First-principles data

formula  space group  case  lab value  functional  remark  cell volume per atom [A^3/atom]
cubic perovskite RbMgF3  Pm-3m  -  -  vdW-DF  -  14.8
GeTiO4  Cmmm  -  -  PBE  -  10.2
Ge7Si  P3m1  -  -  MACE-MPA-0+D3(BJ) (machine-learned potential)  -  22.5
GeSi3O8  C2/m  ε_biax = -0.5% in the (100) plane  -  SevenNet-0+D3(BJ) (machine-learned potential)  -  8.2
Ga2BAs3  P3m1  external pressure of 1 GPa  -  PBE  -  20.1
In4AlBN6  P3m1  at 4 GPa  -  PBEsol  -  12.8
TaNbC2  R-3m  -  -  r2SCAN  -  11.2
CaCu5-type LaCo5  P6/mmm  under uniaxial strain of -1.5% in the [1-100] direction  unstrained LaCo5 (P6/mmm): volume = 14.96 Å³/atom (diffraction)  PET-OMat-S (machine-learned potential)  -  14.4
HfZrO4  Pc  +1% biaxial strain in the (100) plane  -  SevenNet-l3i5 (machine-learned potential)  -  11.7
In2Ga3P2As3  Imm2  -  -  PET-OMat-S (machine-learned potential)  -  24.8
WMoO6  P21  ε_biax = -1% in the (001) plane  -  PBEsol  -  13.9
Sc3Ga2AlN6  Cm  external pressure of 8 GPa  -  PBE  -  11.9
L10-ordered MnGa  -  opposite spins on successive (001) layers  -  PBEsol  -  12.8
PBr3  P63  +1% biaxial strain in the (0001) plane  -  r2SCAN+D3(BJ)  -  33.6
ZrHfSi4  C2/m  -  -  PBEsol  -  16.1
Hg3STe2  P3m1  under uniaxial strain of -0.75% in the [0001] direction  -  LDA  -  30.4
MnCo4Ni3  P-4m2  -  -  PBEsol  -  10.6
L10 NiPt  -  -  -  EAM (force field)  -  12.6
rhombohedral barium titanate  R3m  -  volume = 12.83 Å³/atom (diffraction)  rigid-ion Morse (force field)  doubtful  12.8
In3GaTe2Se2  P3m1  under uniaxial strain of -4.5% in the [1-100] direction  -  PET-OMAD-S+D3(BJ) (machine-learned potential)  -  28.2
Mn2PbSb3O8  Ama2  -  -  PBE+U  -  16.9
YNb  Cm  under uniaxial strain of -1% in the [100] direction  -  MACE-MPA-0 (machine-learned potential)  doubtful: it relaxed to a cell whose proportions differ from the given one's by over 8%  24.7
NiAl2  P-3m1  ε_biax = +0.5% in the (0001) plane  -  PBEsol  -  13.6
MgCdZn2O4  P3m1  P3m1-ordered, unlike-pair fraction 10%  -  PBEsol  -  12.9